Simulation summary

Task: estimate the DFT-HSE06 result for beta-stannous sulfide [Cmcm].
Answer: computed smallest direct band-gap energy E_g,dir 1.02 eV and bandgap calculated with spin–orbit coupling (SOC) 0.61 eV
Measurements on SnS (orthorhombic puckered-layer (Pmcn), Pnma) find a smallest direct gap of 1.28 eV (300 K, polarized reflection/transmission). Measurements on SnS (α, herzenbergite) find a band gap of 1.1 eV (bulk).

Task: estimate the DFT-r2SCAN result for Be4BPS4 [Pmn2_1].
Answer: volume 13.9 A^3/atom

Task: estimate the r2SCAN+rVV10 result for NaNbTe2 [R3m].
Answer: K_0 52 GPa

Q: What does PBEsol, with faces that a learned potential relaxed and DFT didn't give for niobium(III) nitride [P-62m]?
A: The E_form of a 5 nm particle from MLFF-relaxed slabs not re-relaxed in DFT is -1.052 eV atom⁻¹.

Task: estimate the DFT-r2SCAN result for Mn3MoN4 [P63/mmc].
Answer: ρ_calc 6.84 g/cm³, energy relative to competing phases 7 meV/atom, E_coh 4.92 eV atom⁻¹ and electronic density of states at the Fermi level N(E_F) 0.12 per eV per atom

Q: What does DFT-HSE06 give for YSnS2I [Pnma]?
A: The computed bandgap energy is 2.48 eV.

Task: estimate the HSE06 with spin-orbit coupling where it matters, at 300 K result for ordered BeSe0.5S0.5 [P3m1].
Answer: valence-band DOS effective mass m_d* from HSE06 0.59 m₀

Q: What does DFT-r2SCAN give for Mg3Rh2F12 [P-42_1m]?
A: The modulus of rigidity is 27 GPa and the Young's modulus (Y) is 74 GPa.